Calculated properties

Task: estimate the r2SCAN+rVV10 result for Sc₂SnO₅ in P6₃/mmc, hexagonal.
Answer: calculated direct band gap 2.97 eV

Q: What does r²SCAN give for AuScGeO₅ in P1̄, triclinic?
A: The formation energy is -1.79 eV/atom.

Task: estimate the r2SCAN+U result for honeycomb layered Na₃BiNi₂O₆.
Answer: largest atom-resolved magnetic moment 1.70 μB, magnetisation μ0M 0.00 T and energetic preference for ferromagnetism over the lowest-lying alternative ordering -1 meV per magnetic atom
Experiment gives it an ordered moment of 2.16 μB (for Ni, 2 K, saturation magnetisation per Ni above 8.3 T).

Task: estimate the r²SCAN result for ZrVGe₂ in P4/nmm, tetragonal.
Answer: formation energy -0.62 eV/atom

Q: What does r²SCAN give for L10 MnGa(100) in P4/mmm, tetragonal?
A: The surface formation energy is 1.51 J/m².

Task: estimate the r2SCAN+rVV10 result for GaSn₂Sb in Pmm2, orthorhombic.
Answer: formation energy 0.11 eV/atom

Task: estimate the r²SCAN result for HfZn₃(001) in Cmcm, orthorhombic.
Answer: work function 4.39 eV

Q: What does r²SCAN give for Fe12Pd4N3 in P4/mmm?
A: The net spin moment is 1.87 μ_B/atom.

Task: estimate the r²SCAN result for Sc4MgSi2 in P4/nmm.
Answer: formation energy -0.45 eV/atom

Task: estimate the a test of r2SCAN's magnetic order (no splitting calculated) result for Bi₂RuO₅ in P2₁/c, monoclinic (remark: not an altermagnet).
Answer: mean AM spin splitting at the HSE06 level 0.000 eV

Q: What does r2SCAN+rVV10 give for Nb₆Mn₆BeGe₅ in P6̄2m, hexagonal (remark: the magnetic order is undecided)?
A: The largest atom-resolved magnetic moment is 3.15 μB, the magnetisation μ0M is 0.00 T, the absolute spin polarisation at the Fermi level is 0.00 % and the energetic preference for ferromagnetism over the lowest-lying alternative ordering is -2.7 meV per magnetic atom.

Task: estimate the r²SCAN result for Sr₄CoN₃ in Cmmm, orthorhombic.
Answer: formation energy -0.59 eV/atom

Q: What does r2SCAN+rVV10 give for ZrWO5 in P21/c?
A: The calculated density is 6.95 g/cm³ and the cohesive energy is 7.01 eV/atom.

Task: estimate the r2SCAN+D4 result for CdGaBiSe in P3m1, trigonal.
Answer: calculated density 6.50 g/cm³, formation energy with respect to competing phases 25 meV atom⁻¹ and DOS at the Fermi level 0.01 per eV per atom

Task: estimate the r²SCAN result for ScIn₂N₃ in Cm, monoclinic.
Answer: average volume per atom 14.1 Å³/atom

Q: What does r2SCAN+U give for zircon-type holmium chromate(V) (remark: 4f moments left out)?
A: The net spin moment is 0.17 μ_B/atom.

Q: What does r2SCAN+U give for Sr₂YMnO₅ in Cmcm, orthorhombic?
A: The calculated density is 4.88 g/cm³ and the formation energy with respect to competing phases is 167 meV atom⁻¹.

Q: What does the RPA on a second structure type (on r2SCAN's orbitals) give for fluorite-type strontium dibromide (type: rutile)?
A: The RPA total energy of the rutile-type polymorph relative to this structure is 36 meV atom⁻¹ and the abs(E_RPA − E_RPA(rutile-type)) is 36 meV atom⁻¹.

Task: estimate the r²SCAN result for AgScIr₂O₆ in R3, rhombohedral (remark: the magnetic order is undecided).
Answer: largest atom-resolved magnetic moment 0.42 μB, magnetisation μ0M 0.20 T, absolute spin polarisation at the Fermi level 93 % and energetic preference for ferromagnetism over the lowest-lying alternative ordering 0.0 meV per magnetic atom

Task: estimate the r²SCAN result for Li₂Cu₂O₃ in Immm, orthorhombic.
Answer: calculated direct band gap 1.66 eV

Q: What does r²SCAN give for BaIn₂ZrSe₆ in C2/m, monoclinic?
A: The net spin moment is 0.00 μ_B/atom.

Task: estimate the r2SCAN+rVV10 result for In₄As₂S₃ in Cmc2₁, orthorhombic.
Answer: calculated density 5.11 g/cm³, formation energy with respect to competing phases 31 meV atom⁻¹ and cohesive energy 3.44 eV/atom

Q: What does r²SCAN give for LiBaSr₂Sc₂GaAs₂O₅ in Cmme, orthorhombic?
A: The net spin moment is 0.00 μ_B/atom.

Task: estimate the HSE result for Bi₂B₉S₉ in P2/m, monoclinic.
Answer: calculated band-gap energy 0.17 eV

Task: estimate the r²SCAN result for Ru₄C in R3̄m, rhombohedral.
Answer: calculated density 11.45 g/cm³, formation energy with respect to competing phases 277 meV atom⁻¹, cohesive energy 6.28 eV/atom and DOS at the Fermi level 0.94 per eV per atom

Task: estimate the r²SCAN result for YMoAlC in C2/m, monoclinic.
Answer: net spin moment 0.00 μ_B/atom

Task: estimate the r²SCAN result for Co6GaGe in Fm-3m.
Answer: formation energy 0.01 eV/atom

Task: estimate the r2SCAN+U result for GaV2O5 in P-1.
Answer: formation energy -2.40 eV/atom

Task: estimate the r2SCAN+U result for Cu₃WO₅ in Aem2, orthorhombic.
Answer: calculated direct band gap 0.29 eV

Q: What does r2SCAN+U give for CrTiMoO6 in P-421m?
A: The net spin moment is 0.00 μ_B/atom.

Q: What does r²SCAN give for GaNbO2 in P21/m?
A: The net spin moment is 0.00 μ_B/atom.

Q: What does r²SCAN give for ZnFe2GeN4 in Pmn21?
A: The net spin moment is 0.00 μ_B/atom.